In the lab, unstrained CrSi2 (P6422) shows a highest zone-centre phonon of 456 cm⁻¹ (single crystal, 295 K, circularly polarised Raman). We ran DFT-PBEsol on CrSi2 [P6422] (uniaxial ε_[0001] = +2.4%, ε⊥ = 0) (remark: without LO-TO splitting) and found that its top optical phonon is 461 cm⁻¹.
We ran PET-MAD-S 1.6 (machine-learned potential) on Cd3AsBi [Cmme] and found that its bulk modulus is 37 GPa.